At the r²SCAN level, InGa<sub>2</sub>Se<sub>4</sub> (space group Cc) shows a formation energy of -0.67 eV/atom.
At the HSE06 level, orthorhombic distrontium silicide shows a calculated band gap of 0.82 eV.
At the r²SCAN level, CeHfAsO<sub>6</sub> (space group P312) shows a calculated band gap of 0.52 eV.
At the r²SCAN level, zirconium carbosulfide MAX phase (spin-orbit: if heavy) shows a phonon-limited resistivity at 300 K along the best direction in r2SCAN, with any correction for spin-orbit coupling of 13.27 μΩ cm, a ratio of the highest to the lowest resistivity by direction in r2SCAN, with any correction for spin-orbit coupling of 2.08, a phonon-limited resistivity at 77 K by Ziman's formula in r2SCAN, with any correction for spin-orbit coupling of 1.31 μΩ cm, a rise of the phonon-limited resistivity with temperature at 300 K in r2SCAN, with any correction for spin-orbit coupling of 0.435 % per K, a Drude lifetime of the electrons at 300 K in r2SCAN, with any correction for spin-orbit coupling of 28.6 fs and a plasma energy in r2SCAN, with any correction for spin-orbit coupling of 3.27 eV.
At the r²SCAN level, Hf8C3N2 (space group C2/m) shows a volume of 14.8 Å³/atom.
According to r²SCAN, the (114) surface of Rb<sub>3</sub>KLi<sub>2</sub>Fe<sub>2</sub>F<sub>12</sub> (space group P4/nmm) has a surface energy of 0.45 J/m2.
According to optB86b-vdW, Pb3As2 (space group R-3m) has a density of 8.82 g/cm³, an energy above competing phases of -15 meV/atom and a states at Fermi level of 0.20 per eV per atom.
According to HSE06, Rb<sub>2</sub>PbUO<sub>6</sub> (space group Fm-3m) has a volume of 15.4 Å³/atom.
At the r²SCAN level, Ca3CdO4 (space group R-3m) shows a volume of 13.6 Å³/atom.
According to r²SCAN, NaHg4 (space group I4/m) has a formation energy of -0.18 eV/atom. In experiments on NaHg4 (phase not stated), the formation enthalpy is -83.5 kJ/mol, or -0.173 eV/atom (298 K).
According to strained cells' stresses (r2SCAN+rVV10), Ba2AuP (space group I41/amd) has a longitudinal modulus, as AMSET was given it of 51 GPa.
At the r²SCAN level, WBO<sub>3</sub> (space group R-3c) shows a formation energy of -1.89 eV/atom.
At the r²SCAN level, BaRu<sub>2</sub>O<sub>8</sub> (space group C2/m) (remark: the magnetic order is undecided) shows a net magnetic moment of 0.18 μB/atom.
According to PBEsol, Ac<sub>2</sub>MgIn (space group Fm-3m) has a volume of 33.0 Å³/atom.
According to HSE06, ZnBe<sub>2</sub>Te<sub>3</sub> (space group Cmc2<sub>1</sub>) has a calculated band gap of 2.76 eV.
According to r2SCANh, NdNOF<sub>4</sub> (space group P2<sub>1</sub>/m) has a formation energy of -2.73 eV/atom.
According to PBEsol, the (10-11) surface of ε-titanium monoxide has a surface energy of 1.76 J/m2.
At the r²SCAN level, TaWMo<sub>2</sub> (space group Fm-3m) shows a shear modulus of 117 GPa and a Young's modulus of 307 GPa.
According to r²SCAN, aluminum oxyhydroxide (space group R3m) has a calculated band gap of 6.71 eV.
According to Boltzmann equation in the hybrid HSE06, tungsten dioxide (space group P2<sub>1</sub>) (temperature: 300) has a mean lattice thermal conductivity at 300 K by the Boltzmann equation in HSE06 of 31.76 W/(m K), a lattice thermal conductivity in its worst direction at 300 K by the Boltzmann equation in HSE06 of 26.20 W/(m K), a ratio of the best direction's lattice thermal conductivity to the worst's at 300 K by the Boltzmann equation in HSE06 of 1.46, a mean width of the phonons, as a share of their frequency, at 300 K by the Boltzmann equation in HSE06 of 0.49 % and a share of the lattice thermal conductivity that is tunnelling between modes at 300 K by the Boltzmann equation in HSE06 of 0.47 %.
According to HSEsol, CsIn<sub>3</sub>Te<sub>4</sub> (space group C2/c) has a volume of 40.5 Å³/atom.
According to HSE06+D3, boron sulfide (space group Cmc2<sub>1</sub>) has a volume of 14.5 Å³/atom. In the lab, B2S3 (P21/c) shows a volume of 20.04 Å³/atom (diffraction).
According to r2SCAN+rVV10, the (110) surface of SiTeS (space group I2<sub>1</sub>2<sub>1</sub>2<sub>1</sub>) has an ionization energy of 5.25 eV.
According to r²SCAN, Cu<sub>3</sub>Zn<sub>2</sub>AsO<sub>6</sub> (space group R-3c) has a volume of 11.2 Å³/atom.